At the GGA-PBE level, K [Im-3m] shows a density of 0.881 g/cm³, a mean distance to the nearest neighbour of 4.574 Å, a lattice constant a of 5.281 Å and a mean distance from the K site to its 8 nearest neighbours of 4.574 Å. As measured, it has a density of 0.86 g/cm³ (bcc) and a = 5.23 Å. At the rev-vdW-DF2 level, hexagonal Sn1 Te2 Zn1 [P-6m2, hexagonal] shows a density of 4.805 g/cm³, a mean distance to the nearest neighbour of 2.768 Å, a lattice constant a of 4.298 Å, a lattice constant c of 18.98 Å and a mean distance from the Te site to its first shell of neighbours of 2.799 Å. According to GGA-PBEsol, orthorhombic Ge2 Hg2 Mn1 [Fmmm, orthorhombic] (remark: not the ground state) has a density of 10.37 g/cm³, a mean distance to the nearest neighbour of 2.478 Å, a lattice constant a of 5.784 Å, a lattice constant b of 7.367 Å, a lattice constant c of 9.044 Å and a mean distance from the Ge site to its 2 nearest neighbours of 2.341 Å. According to rev-vdW-DF2, SnZnS2 [R-3m] has a density of 4.130 g/cm³, a mean distance to the nearest neighbour of 2.467 Å, a lattice constant a of 3.848 Å, a lattice constant c of 46.70 Å and a mean distance from the S site to its first shell of neighbours of 2.945 Å. At the LDA level, IrPtAu2 [P-6m2] shows a density of 20.82 g/cm³, a mean distance to the nearest neighbour of 2.752 Å, a lattice constant a of 2.752 Å, a lattice constant c of 9.496 Å and a mean distance from the Ir site to its 12 nearest neighbours of 2.797 Å. At the GGA-PBEsol level, WO3 [Pm-3m] (+2% uniaxial strain along [001]) shows a density of 6.851 g/cm³, a mean distance to the nearest neighbour of 1.912 Å, a shortest distance from W to its first shell of neighbours of 1.902 Å, a longest distance from W to its first shell of neighbours of 1.942 Å and a mean transverse strain of -0.124 %. When unstrained WO3 (P21/c) is measured, the density is 7.16 g/cm³. At the PBE+D3(BJ) level, orthorhombic Mo3 S8 Ti1 [Imm2, orthorhombic] shows a density of 4.714 g/cm³, a mean distance to the nearest neighbour of 2.396 Å, a lattice constant a of 3.172 Å, a lattice constant b of 23.78 Å, a lattice constant c of 5.532 Å and a mean distance from the Ti site to its 6 nearest neighbours of 2.407 Å. At the r²SCAN level, tetragonal Ag1 Cu1 [P4/mmm, tetragonal] (under uniaxial strain of +1.5% in the [001] direction) shows a density of 9.820 g/cm³, a mean distance to the nearest neighbour of 2.726 Å, a shortest distance from Ag to its first shell of neighbours of 2.726 Å, a longest distance from Ag to its first shell of neighbours of 2.758 Å and a mean transverse strain of -0.577 %. When unstrained Ag1 Cu1 (amorphous) is measured, the density is 9.75 g/cm³ (metallic glass). According to GGA-PBE, rhombohedral Cd2 Se1 Te1 [R-3m, rhombohedral] has a density of 6.900 g/cm³, a mean distance to the nearest neighbour of 2.928 Å, a lattice constant a of 4.161 Å, a lattice constant c of 20.77 Å and a mean distance from the Cd site to its 6 nearest neighbours of 2.963 Å. At the rev-vdW-DF2 level, PbHfNAs [P3m1] shows a density of 9.002 g/cm³, a mean distance to the nearest neighbour of 2.413 Å, a lattice constant a of 3.428 Å, a lattice constant c of 8.602 Å and a mean distance from the Hf site to its 3 nearest neighbours of 2.047 Å. At the GGA-PBE level, tetragonal O9 Pb1 Sr3 Ti2 [P4/mmm, tetragonal] shows a density of 5.880 g/cm³, a mean distance to the nearest neighbour of 2.145 Å, a lattice constant a of 4.064 Å, a lattice constant c of 12.14 Å and a mean distance from the Pb site to its 6 nearest neighbours of 2.093 Å. At the GGA-PBE level, rhombohedral Co1 Cr1 O3 [R32, rhombohedral] shows a density of 5.726 g/cm³, a mean distance to the nearest neighbour of 1.938 Å, a lattice constant a of 4.886 Å, a lattice constant c of 13.37 Å and a mean distance from the Co site to its 6 nearest neighbours of 1.941 Å. According to GGA-PBE, monoclinic Se5 Ta1 V1 [Pm, monoclinic] has a density of 4.397 g/cm³, a mean distance to the nearest neighbour of 2.348 Å, a lattice constant a of 7.462 Å, a lattice constant b of 4.029 Å, a lattice constant c of 7.997 Å and a β of the conventional cell of 100.1 °. At the GGA-PBE level, hexagonal Nb1 P3 Ta2 [P-6m2, hexagonal] shows a density of 9.483 g/cm³, a mean distance to the nearest neighbour of 2.543 Å, a lattice constant a of 3.325 Å, a lattice constant c of 10.02 Å and a mean distance from the P site to its 6 nearest neighbours of 2.544 Å. According to GGA-PBEsol, ScInO3 [P63/mmc] has a density of 5.381 g/cm³, a mean distance to the nearest neighbour of 2.105 Å, a lattice constant a of 3.481 Å, a lattice constant c of 12.22 Å and a mean distance from the In site to its 5 nearest neighbours of 2.066 Å. At the GGA-PBE level, rhombohedral Al4 As7 Ga3 [R3m, rhombohedral] shows a density of 4.224 g/cm³, a mean distance to the nearest neighbour of 2.484 Å, a lattice constant a of 4.059 Å, a lattice constant c of 69.57 Å and a mean distance from the Al site to its 4 nearest neighbours of 2.483 Å. According to rev-vdW-DF2, orthorhombic PbSe (lead selenide) [Cmcm, orthorhombic] has a density of 8.280 g/cm³, a mean distance to the nearest neighbour of 2.846 Å, a lattice constant a of 4.282 Å, a lattice constant b of 11.99 Å, a lattice constant c of 4.472 Å and a shortest distance from Pb to another atom of 2.846 Å. In experiments on PbSe (cubic, Fm-3m), the density is 8.15 g/cm³. According to r²SCAN, orthorhombic Ge7 Sn1 [Amm2, orthorhombic] has a density of 5.054 g/cm³, a mean distance to the nearest neighbour of 2.481 Å, a lattice constant a of 4.091 Å, a lattice constant b of 9.928 Å, a lattice constant c of 10.15 Å and a mean distance from the Sn site to its 4 nearest neighbours of 2.605 Å. According to rev-vdW-DF2, trigonal Ge2 P1 Sb1 Te5 [P3m1, trigonal] has a density of 6.145 g/cm³, a mean distance to the nearest neighbour of 2.931 Å, a lattice constant a of 4.172 Å, a lattice constant c of 16.78 Å and a mean distance from the P site to its 6 nearest neighbours of 2.881 Å. At the GGA-PBE level, monoclinic O6 Se2 Sn1 [P21/c, monoclinic] shows a density of 3.912 g/cm³, a mean distance to the nearest neighbour of 1.776 Å, a lattice constant a of 5.387 Å, a lattice constant b of 7.449 Å, a lattice constant c of 9.497 Å and a β of the conventional cell of 123.9 °. In experiments on O6 Se2 Sn1 (P21/c), the density is 4.68 g/cm³ (β, monoclinic, single crystal, calculated from X-ray cell) and a = 4.784, b = 8.529, c = 6.943 Å (single crystal, single-crystal X-ray diffraction, on the paper's own axes). According to GGA-PBEsol, monoclinic Cd1 Mg1 O4 Sn2 [Pm, monoclinic] has a density of 5.687 g/cm³, a mean distance to the nearest neighbour of 2.083 Å, a lattice constant a of 5.806 Å, a lattice constant b of 3.477 Å, a lattice constant c of 6.339 Å and a β of the conventional cell of 91.55 °. At the GGA-PBE level, tetragonal C2 N3 V3 Zr2 [I4mm, tetragonal] shows a density of 6.341 g/cm³, a mean distance to the nearest neighbour of 2.069 Å, a lattice constant a of 3.109 Å, a lattice constant c of 21.74 Å and a mean distance from the V site to its 6 nearest neighbours of 2.159 Å. According to rev-vdW-DF2, hexagonal Se1 Ta1 Te1 [P-6m2, hexagonal] has a density of 8.784 g/cm³, a mean distance to the nearest neighbour of 2.708 Å, a lattice constant a of 3.542 Å, a lattice constant c of 13.48 Å and a mean distance from the Ta site to its 6 nearest neighbours of 2.708 Å. According to rev-vdW-DF2, trigonal Ge2 In1 Sb1 Te5 [P3m1, trigonal] has a density of 6.356 g/cm³, a mean distance to the nearest neighbour of 2.969 Å, a lattice constant a of 4.271 Å, a lattice constant c of 16.86 Å and a mean distance from the In site to its 6 nearest neighbours of 3.028 Å. In the lab, Ge2 In1 Sb1 Te5 (trigonal, P-3m1) shows a density of 6.4356 g/cm³ (X-ray density from lattice parameters). At the LDA level, orthorhombic La2 Nb1 O7 Sc1 [Ama2, orthorhombic] shows a density of 6.070 g/cm³, a mean distance to the nearest neighbour of 2.055 Å, a lattice constant a of 7.514 Å, a lattice constant b of 7.308 Å, a lattice constant c of 10.52 Å and a mean distance from the Sc site to its 7 nearest neighbours of 2.254 Å. According to GGA-PBE, tetragonal S5 Sb1 Ta1 [I4mm, tetragonal] has a density of 2.933 g/cm³, a mean distance to the nearest neighbour of 2.372 Å, a lattice constant a of 6.151 Å and a mean distance from the Sb site to its 5 nearest neighbours of 2.927 Å. At the r²SCAN level, Y2CdS4 thiospinel (biaxial ε_∥ = -1.5%, (001) plane) shows a density of 3.953 g/cm³, a mean distance to the nearest neighbour of 2.605 Å, a shortest distance from S to its first shell of neighbours of 2.557 Å, a longest distance from S to its first shell of neighbours of 2.740 Å and a strain normal to the (001) plane of 1.825 %. Experiment gives unstrained Y2CdS4 (spinel, Fd-3m) a density of 3.94 g/cm³ (calculated from X-ray cell). At the GGA-PBEsol level, zinc-blende InAs [F-43m] (-4.5% biaxial strain in the (001) plane) shows a density of 5.828 g/cm³, a mean distance to the nearest neighbour of 2.604 Å, a shortest distance from As to its first shell of neighbours of 2.604 Å, a longest distance from As to its first shell of neighbours of 2.604 Å and a strain normal to the (001) plane of 4.896 %. In experiments on unstrained InAs (F-43m), the density is 5.68 g/cm³ (300 K). According to GGA-PBEsol, trigonal Ge2 Pb1 Si1 [P3m1, trigonal] has a density of 6.096 g/cm³, a mean distance to the nearest neighbour of 2.502 Å, a lattice constant a of 4.146 Å, a lattice constant c of 13.93 Å and a mean distance from the Pb site to its 4 nearest neighbours of 2.655 Å. According to rev-vdW-DF2, WMoSe4 [P-6m2] has a density of 8.008 g/cm³, a mean distance to the nearest neighbour of 2.543 Å, a lattice constant a of 3.303 Å, a lattice constant c of 13.07 Å and a mean distance from the Se site to its 3 nearest neighbours of 2.543 Å. According to PBE+D3(BJ), tetragonal Bi2 Cu2 Mg1 O8 Sr2 [I4/mmm, tetragonal] has a density of 6.979 g/cm³, a mean distance to the nearest neighbour of 2.143 Å, a lattice constant a of 3.695 Å, a lattice constant c of 30.42 Å and a mean distance from the Mg site to its 8 nearest neighbours of 2.316 Å. According to GGA-PBE, cubic B1 Mg1 Ni3 [Pm-3m, cubic] has a density of 6.063 g/cm³, a mean distance to the nearest neighbour of 2.094 Å, a lattice constant a of 3.867 Å and a mean distance from the B site to its 6 nearest neighbours of 1.934 Å.